Formula & Symmetry & Case & Theory & Remark & net magnetization [Bohr magnetons per atom] & measured \\
\hline
Ag2CoSnS4 & I-4, no. 82 & +1% equibiaxial strain in (001), other strain components zero & r²SCAN & - & 0.00 & - \\
YCoNi2 & R3m & - & PBE & - & 0.07 & - \\
Ti2CuAl3 & P63/mmc, no. 194 & [11-20], [0001] shear strain component = +1.2% & HSE06 & - & 0.31 & - \\
TiMnIrPd & P42/mmc, no. 131 & - & optB86b-vdW & - & 0.90 & - \\
inverse Heusler Mn2CoGe & F-43m, no. 216 & -1.5% isotropic strain within the (001) plane & PBEsol+SOC & - & 0.75 & unstrained Mn2CoGe (F-43m): saturation moment per atom = 0.7475 μB (polycrystal, 5 K, SQUID) \\
TiMn2Ga & Fm-3m & on the lattice of TiRu2Ga & LDA (VWN) & doubtful & 0.74 & - \\
Co2Ni2Cu3 & Imm2, no. 44 & at 16 GPa & HISS & - & 0.77 & - \\
Sr2RuAlO6 & Fm-3m & - & LDA & not the ground state & 0.19 & - \\
Hf2VS6 & R-3 & - & rev-vdW-DF2 & - & 0.11 & - \\
CoRuAg16 & C2/m & - & HSE06 & - & 0.21 & - \\
MgMnSe2 & P-4m2, no. 115 & at 6 GPa & LMBJ & - & 1.25 & - \\
Ta5VCo10 & Immm, no. 71 & - & r²SCAN & doubtful: it relaxed to a cell whose proportions differ from the given one's by over 8% & 0.57 & - \\
manganese aluminum (MnAl) & P4/mmm, no. 123 & - & LDA & - & 1.03 & - \\
KV2Br6 & P-31m, no. 162 & alternating spin-up and spin-down (11-20) planes & SOGGA & - & 0.00 & - \\
HfZrVSe6 & R3, no. 146 & - & HSE06+D3(BJ) & - & 0.11 & - \\
Cs2NiRhS4 & P2/c, no. 13 & uniaxial ε_[010] = -3%, ε⊥ = 0 & HSE12 & - & 0.12 & - \\
CaV2O4 & Fd-3m & - & HSE06 & - & 0.57 & - \\
NiCoGe & I4mm, no. 107 & - & r²SCAN & - & 0.46 & - \\
Co3PdNi4 & Pmm2 & - & HSE06 & - & 1.16 & - \\
MnZn & P4/mmm, no. 123 & spin spiral with a rotation angle of 120° & PBEsol & - & 0.00 & - \\
Cr4ZrSe8 & P-3m1, no. 164 & +2.25% isotropic strain within the (0001) plane & HSE06 & - & 0.91 & - \\
MgCo2 & Fd-3m, no. 227 & - & LDA+SOC & - & 0.79 & - \\
Co4AgRu5 & P4/mmm, no. 123 & under uniaxial strain of +1% in the [100] direction & HSE06 & doubtful & 1.71 & - \\
Rb3NiO2 & P42/mnm, no. 136 & - & PBEsol & - & 0.17 & - \\